Calculated properties

compound & space group & case & method & calculated band gap [eV] & experiment \\
\hline
FeAg & R-3m & - & WC & 0.00 & - \\
cubic AlLaO3 & Pm-3m & +2% uniaxial strain along [110] & GW (G0W0@PBE) & 4.50 & unstrained AlLaO3 (perovskite, R-3c): band gap 5.6 eV \\
ruthenarsenite (RuAs) & - & -3% uniaxial strain along [001], other dimensions held & LDA & 0.00 & - \\
LaYO3 (lanthanum yttrium oxide) & P3m1 & at 7.5 GPa & HSE06 & 5.56 & - \\
marcasite RuP2 & - & +3% uniaxial strain along [100] & r2SCAN & 0.47 & unstrained RuP2 (Pnnm): optical gap 0.8 eV (298 K) \\
zinc-blende CdTe & - & - & revPBE & 0.78 & band gap 1.47 eV (300 K) \\
Ba3ZrRuSnO9 & Amm2 & - & PBE & 0.00 & - \\
ordered Sn0.5Ge2.5N4 & F-43m & -0.8% uniaxial strain along [001] & HSE06@PBE & 2.52 & - \\
SnGeSSe & Pm & -1% biaxial strain in the (001) plane & HSE06@PBE & 1.00 & - \\
In3AlSbAs3 & Pmm2 & - & PBEsol & 0.00 & - \\
ordered Mg0.5Zn0.5O & Pmc21 & -1.6% uniaxial strain along [100] & HSE06@PBE & 3.87 & Mg0.5Zn0.5O (alloy, P63mc): band gap 4.5 eV (film) \\
Na2TaNbO6 (sodium tantalum niobium oxide) & Amm2 & +2.4% uniaxial strain along [010], other dimensions held & HSE06@PBE & 4.19 & - \\